Formula	Symmetry	System	Method	Remark	Result	measured
Ti3K2Se6	P-31m	-	DFT (PBE)	-	ρ 4.08 g/cm³; E_coh 4.25 eV atom⁻¹; DOS(E_F) 0.58 per eV per atom	-
K6Mn7Sb3O18	P1	-	r2SCAN+U	-	cell volume per atom 14 Å³/atom	-
HgIBr	P213	-	r2SCAN+rVV10	-	cell volume per atom 38 Å³/atom	-
KCd3InO5	P2/m	-	DFT (r2SCAN)	-	formation enthalpy -1.5 eV atom⁻¹	-
LuPb2	I4/mmm	no spin	DFT (r2SCAN)	-	cell volume per atom 28 Å³/atom	LuPb2 (I4/mmm): volume = 30.03 Å³/atom (diffraction)
TaLiRb2O4	I-4	-	r2SCAN+rVV10	-	ρ 5.08 g/cm³; E_hull (compound itself excluded from the hull) 32 meV per atom; E_coh 5.39 eV atom⁻¹	-
Ba3Se2Cl2	R-3m	-	DFT (r2SCAN)	-	ρ 4.33 g/cm³; E_hull (compound itself excluded from the hull) 26 meV per atom; E_coh 4.57 eV atom⁻¹	-
PdPbF6	R-3m	-	DFT (r2SCAN)	-	total magnetic moment per atom 0.0 μ_B/atom	-
VCrS3	P6322	-	DFT (r2SCAN)	-	total magnetic moment per atom 0.4 μ_B/atom	-
Ca2Rh3ZnP4	P-4m2	-	DFT (r2SCAN)	-	ρ 6.08 g/cm³; E_hull (compound itself excluded from the hull) 116 meV per atom; E_coh 4.47 eV atom⁻¹; DOS(E_F) 0.29 per eV per atom	-
NiSr2TeO6	P-1	-	DFT (r2SCAN)	-	ρ 6.15 g/cm³; E_hull (compound itself excluded from the hull) -35 meV per atom; E_coh 4.89 eV atom⁻¹	NiSr2TeO6 (monoclinic distorted perovskite, C2/m): density = 6.15 g/cm³ (X-ray density, X-ray diffraction)
YRe2B2	Fddd	-	DFT (r2SCAN)	-	cell volume per atom 15 Å³/atom	-
Zr5Al3C	P63/mcm	-	DFT (r2SCAN)	-	DOS(E_F)/(mean DOS on the fuller side) 0.80; mean DOS on the fuller side of the Fermi level 0.86 per eV per atom	-
TlCaCl3	Pm-3m	-	DFT (r2SCAN)	-	calculated energy band gap 4.5 eV	-
Ra2TiTaO6	Fm-3m	-	DFT (r2SCAN)	-	cell volume per atom 14 Å³/atom	-
AuLiF4	I4/mcm	-	r2SCAN+rVV10	-	total magnetic moment per atom 0.0 μ_B/atom	-
GdSc2B6	C2/m	-	DFT (r2SCAN)	-	ρ 5.28 g/cm³; E_coh 6.20 eV atom⁻¹; DOS(E_F) 0.30 per eV per atom	-
Mg5BaSb4	P-3m1	-	hybrid DFT (HSE06)	-	calculated E_g^dir 1.64 eV	-
BaTiSe3	Cmc21	-	hybrid DFT (HSE06)	-	calculated E_g^dir 0.05 eV	BaTiSe3 (P31c): band gap = 0.2 eV (lowest absorption edge in polarised infrared transmission)
Ta3Cl7	Cmce	-	DFT (r2SCAN)	-	total magnetic moment per atom 0.0 μ_B/atom	-
Fe2KAs2	I4/mmm	-	DFT (r2SCAN)	-	maximum on-site magnetic moment 2.86 μB; absolute DOS spin polarization at E_F 0.0 %	-
AlSi2O5F	P1	-	DD-r2SCANH	-	E_g^dir − E_g (DD-r2SCANH) 0.00 eV	-
NiNaO2	Imma	-	r2SCAN+U	the magnetic order is undecided	total magnetic moment per atom 0.2 μ_B/atom	-
MgSr2Si2O7	P-1	-	DFT (r2SCAN)	-	formation enthalpy -3.2 eV atom⁻¹	MgSr2Si2O7 (P-421m): formation enthalpy = -921.74 kcal/mol (298 K)
BaSF	C2/m	-	r2SCAN+rVV10	-	shear modulus 25 GPa; E 64 GPa	-
VO2H	Pc	-	r2SCANh	-	formation enthalpy -2.2 eV atom⁻¹	-
LiKSe	P4/nmm	start: r²SCAN	GW (G0W0@r2SCAN)	-	calculated energy band gap 4.5 eV	-
KFeAs	P4/nmm	-	DFT (r2SCAN)	-	cell volume per atom 23 Å³/atom	-
Na2Ir(OH)6	P-1	-	r2SCAN+rVV10	-	total magnetic moment per atom 0.0 μ_B/atom	-
LaSbO4	P2/c	-	DFT (r2SCAN)	-	shear modulus 62 GPa; E 160 GPa	-
CsKI3	I4/mmm	-	hybrid DFT (HSE06)	-	calculated energy band gap 2.4 eV	-
Fe2V2O5F3	Pm	-	r2SCAN+U	-	cell volume per atom 11 Å³/atom	-